{"formula": "KNaI2", "sg": "R-3m", "case": "+1.5% biaxial strain in the (0001) plane", "xc": "r2SCAN0", "calculated direct gap E_g,dir [eV]": 5.818}
{"formula": "ordered Sc0.8Al0.2N", "sg": "R-3m", "xc": "SCAN", "calculated direct gap E_g,dir [eV]": 1.740}
{"formula": "KSe", "sg": "P-62m", "xc": "GLLB-SC", "calculated direct gap E_g,dir [eV]": 2.345}
{"formula": "Al3SbAs2", "sg": "P3m1", "case": "-4.5% biaxial strain in the (0001) plane", "xc": "B3PW91", "calculated direct gap E_g,dir [eV]": 1.701}
{"formula": "Mg3Se2Te", "sg": "P-3m1", "xc": "HSEsol", "calculated direct gap E_g,dir [eV]": 2.073}
{"formula": "Zr2SSe3", "sg": "P3m1", "xc": "GW (G₀W₀@PBE)", "calculated direct gap E_g,dir [eV]": 1.571}
{"formula": "ordered GeSe0.5Te0.5", "sg": "Cm", "case": "-1% biaxial strain in the (010) plane", "xc": "DFT (PBEsol)", "calculated direct gap E_g,dir [eV]": 0.371}
{"formula": "hexagonal LaCl3", "experimental value": "optical gap 6.53 eV (10 K, luminescence excitation spectrum)", "xc": "hybrid DFT (HSE06)", "calculated direct gap E_g,dir [eV]": 5.688}
{"formula": "TiSiC2", "sg": "P6_3mc", "xc": "LAK", "calculated direct gap E_g,dir [eV]": 1.386}
{"formula": "ordered Cd0.75Zn0.25Te", "sg": "P-43m", "xc": "HSE06@PBE", "calculated direct gap E_g,dir [eV]": 1.576}
{"formula": "Cs2TaNbO6", "sg": "Fm-3m", "case": "at 2.5 GPa", "xc": "DFT (LDA)", "calculated direct gap E_g,dir [eV]": 1.468}
{"formula": "GeSi2", "sg": "C2/m", "case": "+1.5% uniaxial strain along [100]", "xc": "DFT (PBEsol)", "calculated direct gap E_g,dir [eV]": 0.236}
{"formula": "PbMgSe2", "sg": "P3m1", "xc": "HSE06@PBE", "calculated direct gap E_g,dir [eV]": 2.279}
{"formula": "In2GaAs3", "sg": "I-4m2", "case": "-2.4% biaxial strain in the (001) plane", "xc": "hybrid DFT (HSE06)", "calculated direct gap E_g,dir [eV]": 0.413}
{"formula": "antifluorite K2Te", "case": "at 2 GPa", "xc": "hybrid DFT (HSE06)", "calculated direct gap E_g,dir [eV]": 3.205}
{"formula": "ordered LiBr0.75Cl0.25", "sg": "Pm-3m", "xc": "DFT (PBE)", "calculated direct gap E_g,dir [eV]": 5.186}